Computed values

compound, symmetry, method, volume [Å³ per atom], experimental value
LaPd8In2, C2/m, r2SCAN, 17, -
trigonal NpTlNaCl₆, P3̄1c, r2SCAN+rVV10, 31, -
orthorhombic YbBr₂ (ytterbium(II) bromide), Pbcn, r2SCAN+rVV10, 32, YbBr2 (Pnnm): volume = 33.46 Å³/atom (diffraction)
monoclinic BiSr₂BaO₆, P2₁/c, r2SCAN, 17, -